Relaxed structures from a DFT study of Zn on Zr's site in HfZrO4 (Cmmm)

They can include metastable forms and reference structures, such as a clean host or a free molecule. Learned potentials proposed many of the starting structures, and made any amorphous part.

A periodic cell (Hf12O48ZnZr11, charge +1, atomic moments summing to 0.9 μB), relaxed in r2SCAN with forces of up to 0.19 eV/Å left:
72
Lattice="6.855 -6.8707 0 -6.855 -6.8707 0 0 0 -9.7154" pbc="T T T"
Hf 6.607 -6.877 -9.71
O -4.166 -5.977 -8.774
O -3.652 -4.83 -8.306
O 0.058 -1.321 -8.156
O 0.003 -12.434 -8.143
Zr -0.018 -10.305 -8.119
O -3.486 -9.092 -8.111
O 3.409 -9.049 -8.097
O -0.031 -8.201 -8.088
Zr 3.328 -6.879 -8.06
O 0.034 -5.561 -8.122
O 3.39 -4.812 -8.116
Zr -0.004 -3.45 -8.115
Zn -2.83 -7.334 -8.047
O 1.33 -10.353 -6.492
O -1.37 -10.328 -6.509
Hf -6.798 -6.883 -6.49
Hf 0.019 -6.854 -6.466
O 4.772 -6.897 -6.54
O -1.396 -3.486 -6.531
O 1.307 -3.454 -6.473
Hf 3.387 -3.465 -6.489
Hf 3.392 -10.241 -6.402
O -4.839 -6.906 -6.361
O 2.108 -6.893 -6.431
O -2.007 -6.832 -6.42
Zr -3.474 -6.88 -4.987
Zr -0.059 -10.328 -4.869
O -3.418 -8.998 -4.888
O 3.434 -8.99 -4.872
O 0.019 -8.212 -4.868
Zr 3.571 -6.828 -4.865
O 0.014 -5.547 -4.85
O -3.428 -4.749 -4.883
Zr -0.053 -3.438 -4.869
O -0.058 -12.435 -4.844
O 3.44 -4.759 -4.837
O -0.067 -1.334 -4.845
O 1.325 -10.347 -3.271
Hf 0.061 -6.894 -3.268
O 2.114 -6.86 -3.308
Hf -3.46 -3.486 -3.264
O 1.317 -3.416 -3.266
O -1.376 -10.29 -3.226
Hf -3.461 -10.248 -3.25
Hf -6.784 -6.884 -3.227
O -4.736 -6.863 -3.228
O -2.038 -6.866 -3.247
O 4.805 -6.865 -3.183
O -1.375 -3.453 -3.227
O 3.393 -8.943 -1.723
O 0.042 -8.208 -1.655
Zr -3.243 -6.835 -1.736
Zr 3.343 -6.802 -1.677
O 3.395 -4.742 -1.653
O 0.082 -12.444 -1.56
Zr -0.004 -10.308 -1.636
O -3.512 -8.934 -1.588
O 0.026 -5.563 -1.636
O -3.463 -4.74 -1.607
Zr -0.002 -3.454 -1.635
O 0.086 -1.319 -1.559
Hf 3.401 -10.121 -0.13
O -2.043 -6.954 -0.082
O -1.366 -10.333 -0.025
O 1.334 -10.241 -0.02
Hf 0.001 -6.885 -0.015
O 2.073 -6.944 -0.019
O 4.692 -6.921 -0.017
O 1.321 -3.495 -0.016
O -1.389 -3.427 -0.012
Hf 3.401 -3.445 -0.01
